DFT results

We ran DFT (PBE) on TaWN2 (P-6m2) and found that its density of states within about 0.2 eV of the Fermi level is 0.419 states/eV per atom and its mean Fermi velocity is 5.576 10⁵ m/s.
We ran DFT (PBEsol) on a sheet of MoS2 and found that its ionization potential is 5.96 eV.
We ran DFT (PBE) on Li3InGa (R3m) and found that its formation energy is -0.31 eV/atom.
We ran DFT (PBE) on NiFeB₂(010) (Amm2) (8.7 Å thick) and found that its magnetic moment is 0.34 μB/atom.
When a (11-20) film of TaN (tantalum nitride) (t ≈ 9 Å, outermost Ta atoms replaced with V) is calculated with DFT (PBE), the mean distance to the nearest neighbour is 2.118 Å, the height between the outermost atoms is 6.977 Å and the distance from a replaced site to the nearest atom of the rest of the film is 1.977 Å.
When BiPdRbCsAs (Amm2) is calculated with HSE06@PBE, the computed band gap is 1.09 eV.
We ran DFT (PBEsol) on MgZn3S2Se2 (P3m1) and found that its lattice constant a is 3.924 Å, its lattice constant c is 12.97 Å, its density is 4.249 g/cm³, its mean distance to the nearest neighbour is 2.391 Å and its shortest distance between two atoms is 2.328 Å.
When CdSiN₂(112̄0) (R3m) (7.9 Å thick) is calculated with DFT (PBE), the electron affinity is 4.64 eV.
We ran WC on a neutral Li interstitial in HfTi2VO8 (P2/m) (24-atom cell) and found that its net spin moment of the cell is 3 μB and its largest spin moment on one atom is 1.339 μB.
When a sheet of WSSe (R3m) (2-layer slab) is calculated with PBE+D3(BJ), the cleavage energy is 0.63 J/m2.
When MoGeSi (I4mm) is calculated with r2SCAN meta-GGA (remark: without LO-TO splitting), the highest zone-center phonon is 366 cm-1.
When AlN (F-43m) is calculated with HSE06@PBE, the computed smallest direct gap is 5.439 eV. When AlN (F-43m) is measured, the smallest direct gap is 5.93 eV (film, spectroscopic ellipsometry).
When neutral V_Si (site 4 of 4) in Si (silicon) (C2/m) (48-atom supercell) is calculated with HSE06 hybrid DFT, the largest spin moment on one atom is 0.039 μB.
We ran RPBE on I substituting for Se in Cd2SeTe (R3m) (1 in 7) and found that its computed widest gap near the Fermi level is 0.505 eV and its computed gap between filled and empty levels is 0.000 eV.
When the (100) surface plane of titanium dioxide(B) (C2/m) (5.8 Å thick) is calculated with HSE06 hybrid DFT, the computed band gap is 5.11 eV. In experiments on TiO2 (TiO2 (B), C2/m), the band gap is 3.0 eV (n-type).
We ran PBE+D3(BJ) on a neutral Se vacancy (site 2 of 6) in In8TeSSe6 (Cm) (32-atom cell, from the pure elements) and found that its formation energy is 2.40 eV.
We ran r²SCAN+rVV10 on tetragonal zirconia(100) (7.2 Å thick) (remark: doubtful: it includes the strain energy of another functional's geometry) and found that its surface energy is 1.41 J/m2. In the lab, ZrO2 (tetragonal, P42/nmc) shows a mean surface energy of 0.9 J/m² (nanostructure, surface enthalpy, nanocrystalline samples, area from XRD crystallite size, oxide melt solution calorimetry).
We ran SevenNet-0+D3(BJ) (machine-learned potential) on a sheet of GaInS₂ (P6₃mc) (3-layer slab) and found that its cleavage energy is 0.29 J/m2.
We ran DFT (PBE) on cubic zinc selenide(110) (8.0 Å thick) (remark: doubtful: it includes the strain energy of another functional's geometry) and found that its surface energy is 0.30 J/m2. As measured, it has a surface energy of 0.6 J/m² ((110) face, fracture energy, fracture experiments).
We ran HSE06@PBE on wurtzite indium phosphide(101̄0) (P6₃mc) (14.3 Å thick) and found that its computed band gap is 1.71 eV. Experiment gives InP (P63mc) a band gap of 1.42 eV (nanostructure, 300 K, photoluminescence).
When a sheet of W₂Se₃Te (C2/m) (2-layer slab) is calculated with HSE06@PBE, the computed band gap is 1.50 eV.
When a neutral Li-on-Al antisite in Li3GaAl2O6 (C2/m) (36-atom cell, from the pure elements) is calculated with SevenNet-0 (machine-learned potential), the formation energy is 6.14 eV.
When As_Si in B20 rhodium silicide (P2₁3) (1 out of 16) is calculated with PET-MAD-S 1.6 (machine-learned potential), the substitution energy is 1.56 eV.
When a sheet of HfZrO₄ (HZO) (C2/m) (1L) is calculated with LDA (VWN), the computed smallest direct gap is 4.525 eV.